Computed values

With PBE+D3(BJ), we obtain for ReSSe [P63mc, hexagonal] an a-axis lattice constant of 3.131 angstrom, a unit cell dimension c of 12.63 angstrom, a calculated density of 9.207 g cm⁻³ and an average nearest-neighbor distance of 2.437 angstrom.
With GGA-PBEsol, we obtain for NiRu [R-3m, rhombohedral] an a-axis lattice constant of 2.587 angstrom, a unit cell dimension c of 12.45 angstrom, a calculated density of 11.03 g cm⁻³ and an average nearest-neighbor distance of 2.557 angstrom.
With GGA-PBEsol, we obtain for ZrHfN2 [Amm2, orthorhombic] an a-axis lattice constant of 5.415 angstrom, a b-axis length of 3.143 angstrom, a unit cell dimension c of 5.444 angstrom, a calculated density of 10.67 g cm⁻³ and an average nearest-neighbor distance of 2.258 angstrom.
Calculations on Cr2Cs6O5 [Cm, monoclinic] (-0.5% axial strain in the [100] direction) with GGA-PBE yield an a-axis lattice constant of 7.662 angstrom, a b-axis length of 12.29 angstrom, a unit cell dimension c of 7.594 angstrom, a calculated density of 4.633 g cm⁻³, an average nearest-neighbor distance of 2.393 angstrom and a min. Cr–1NN distance of 1.786 angstrom.
Calculations on Cu5In2Gd3Se8 [Cm, monoclinic] with PBE+U yield an a-axis lattice constant of 14.42 angstrom, a b-axis length of 4.126 angstrom, a unit cell dimension c of 14.96 angstrom and a conventional unit-cell parameter β of 110.2 °.
Calculations on GaInN2 [Cm, monoclinic] (+3% axial strain in the [001] direction) with GGA-PBEsol yield an a-axis lattice constant of 5.784 angstrom, a b-axis length of 10.01 angstrom, a unit cell dimension c of 5.592 angstrom, a calculated density of 6.543 g cm⁻³, an average nearest-neighbor distance of 2.006 angstrom and a min. N–1NN distance of 1.932 angstrom.
With GGA-PBEsol, we obtain for Ga3InO6 [R3, rhombohedral] ((0001) in-plane biaxial strain of +2.4%) an a-axis lattice constant of 5.259 angstrom, a unit cell dimension c of 13.44 angstrom, a calculated density of 6.500 g cm⁻³, an average nearest-neighbor distance of 1.980 angstrom, a min. Ga–1NN distance of 1.953 angstrom and a longest center-to-vertex distance in the Ga coordination polyhedron of 2.128 angstrom.
As measured, NiGe (Pnma) has a = 5.381, b = 3.428, c = 5.811 Å (diffraction, on the paper's own axes). Calculations on MnP-type nickel monogermanide (+1.6% axial strain in the [100] direction) with GGA-PBEsol yield an a-axis lattice constant of 5.399 angstrom, a b-axis length of 3.408 angstrom, a unit cell dimension c of 5.715 angstrom, a calculated density of 8.296 g cm⁻³, an average nearest-neighbor distance of 2.328 angstrom and a min. Ni–1NN distance of 2.328 angstrom.
Calculations on Al2CuCo [P4/mmm, tetragonal] with GGA-PBE yield an a-axis lattice constant of 2.884 angstrom, a unit cell dimension c of 6.008 angstrom, a calculated density of 5.861 g cm⁻³, an average nearest-neighbor distance of 2.505 angstrom, a min. Al–1NN distance of 2.475 angstrom and a longest center-to-vertex distance in the Al coordination polyhedron of 3.205 angstrom.
Calculations on Sn2Ge3SiN8 [Cm, monoclinic] with GGA-PBEsol yield an a-axis lattice constant of 10.29 angstrom, a b-axis length of 5.942 angstrom, a unit cell dimension c of 6.001 angstrom, a calculated density of 6.564 g cm⁻³, an average nearest-neighbor distance of 1.946 angstrom and a conventional unit-cell parameter β of 124.8 °.
Calculations on Si9C [Imm2] with GGA-PBEsol yield an a-axis lattice constant of 3.666 angstrom, a b-axis length of 18.57 angstrom, a unit cell dimension c of 5.200 angstrom, a calculated density of 2.484 g cm⁻³, an average nearest-neighbor distance of 2.174 angstrom and a min. C–1NN distance of 1.916 angstrom.
Calculations on MnPtNi6 [Fm-3m] with GGA-PBEsol yield an a-axis lattice constant of 7.127 angstrom, a calculated density of 11.05 g cm⁻³, an average nearest-neighbor distance of 2.520 angstrom, a min. Pt–1NN distance of 2.520 angstrom and a longest center-to-vertex distance in the Pt coordination polyhedron of 2.520 angstrom.